With HSE06@PBE, we obtain for cinnabar CdTe (P3_121, No. 152) (at the lattice parameters of HgTe) a computed band-gap energy of 0.92 eV. Experimentally, unstrained CdTe (phase not stated) has a band gap of 1.5 eV (unstressed).
With DFT (PBEsol), we obtain for monoclinic BaSeO (Cc, No. 9) a computed band-gap energy of 1.49 eV.
With DFT (PBEsol), we obtain for rhombohedral BiAlO3 (R3c, No. 161) (P = 3 GPa) a computed band-gap energy of 2.60 eV.
Calculations on tetragonal SnGeO4 (I-4, No. 82) with HSE06@PBE yield a computed band-gap energy of 4.37 eV.
With DFT (PBEsol), we obtain for rhombohedral Co3PtPd8Ni4 (R3m, No. 160) (P = 4 GPa) a computed band-gap energy of 0.00 eV.
Calculations on cubic SnO2 (Fd-3m, No. 227) with GW (G0W0@PBEsol) yield a computed band-gap energy of 3.75 eV. In experiments on SnO2 (tetragonal, P42/mnm), the band gap is 3.6 eV.
With GW (G0W0@PBEsol), we obtain for tetragonal Cd2SSe (P-4m2, No. 115) a computed band-gap energy of 1.24 eV.
With GLLB-SC, we obtain for matlockite PbFCl (-4.5% uniaxial strain parallel to [001]) a computed band-gap energy of 5.99 eV. When unstrained PbFCl (P4/nmm) is measured, the band gap is 5.2 eV (single crystal, reflection spectroscopy).
Calculations on CaCdGeP2 (P63mc) (+2% uniaxial strain along [11-20], other dimensions held) with r2SCAN meta-GGA (remark: doubtful: so small a gap may close between the k-points) yield a computed band-gap energy of 0.10 eV.
With GW (G0W0@PBE), we obtain for wurtzite AlAs (P63mc) (-1% biaxial strain in the (10-10) plane) a computed band-gap energy of 2.23 eV. Experimentally, unstrained AlAs (F-43m) has a band gap of 2.16 eV.
With PBE+D3, we obtain for trigonal GaAlN2 (P3m1, No. 156) (under biaxial strain of -2% in the (0001) plane) a computed band-gap energy of 2.73 eV.
With WC, we obtain for tetragonal Si2CGe (P-4m2, No. 115) (under biaxial strain of +1% in the (001) plane) a computed band-gap energy of 0.00 eV.
Calculations on hexagonal WMoS2Se2 (P-6m2, No. 187) (-0.5% uniaxial strain parallel to [1-100]) with B3LYP yield a computed band-gap energy of 1.43 eV. In the lab, WMoS2Se2 (alloy, P63/mmc) shows an optical gap of 1.74 eV (nanostructure, UV-Vis absorbance).
With HSE06@PBE, we obtain for HfPtSi (F-43m) (+1% uniaxial strain along [001]) a computed band-gap energy of 1.45 eV.
Calculations on monoclinic Ga3PAs2 (Cm, No. 8) with PBE0@PBE yield a computed band-gap energy of 2.24 eV.
With r²SCANh, we obtain for geikielite (MgTiO3) (R-3) a computed band-gap energy of 4.99 eV. When MgTiO3 (R-3) is measured, the band gap is 3.7 eV (geikielite).
With rev-vdW-DF2, we obtain for Ba2TiZrO6 (P4/mmm) (+1% uniaxial strain along [100]) a computed band-gap energy of 2.15 eV. Experimentally, unstrained Ba2TiZrO6 (alloy, Pm-3m) has a band gap of 3.3 eV (diffuse reflectance).
Calculations on zincblende AlN (under biaxial strain of +1% in the (111) plane) with GW (G0W0@PBE) yield a computed band-gap energy of 4.63 eV. Experiment gives unstrained AlN (zincblende, F-43m) a band gap of 5.34 eV.
Calculations on a 2D sheet of ZrSn2Te6 with DFT (PBE) yield a computed band-gap energy of 0.00 eV.
Calculations on rhombohedral Sn4S7Te (R3m, No. 160) (biaxially strained by +2% in the (0001) plane, cell otherwise fixed) with DFT-LDA yield a computed band-gap energy of 0.20 eV.
With DFT (PBE), we obtain for hexagonal BaPbMn2O6 (P-6m2, No. 187) a computed band-gap energy of 0.31 eV.
Calculations on Pt3Cd3Ga2 (Pmm2) (+1.6% uniaxial strain along [001]) with rev-vdW-DF2 yield a computed band-gap energy of 0.00 eV.
With DFT-LDA, we obtain for SiO2 (Pccn) a computed band-gap energy of 5.56 eV. Experiment gives SiO2 (quartz, P3121) a band gap of 9.0 eV (approximate).
Calculations on trigonal NiInSn (P3m1, No. 156) with WC yield a computed band-gap energy of 0.00 eV.